How well do first-principles methods describe 2H-LaBr2?

Lattice constant a: calculated: PBE+D3(BJ) 4.075 Å | experiment: 4.099 Å
Lattice constant c: calculated: PBE+D3(BJ) 13.68 Å | experiment: 13.9 Å
Volume: calculated: PBE+D3(BJ) 32.82 Å³/atom; DFT (LDA) 31.3 Å³/atom; r2SCAN+D4 34.46 Å³/atom; r2SCAN+rVV10 33.52 Å³/atom | experiment: 33.71 Å³/atom (diffraction)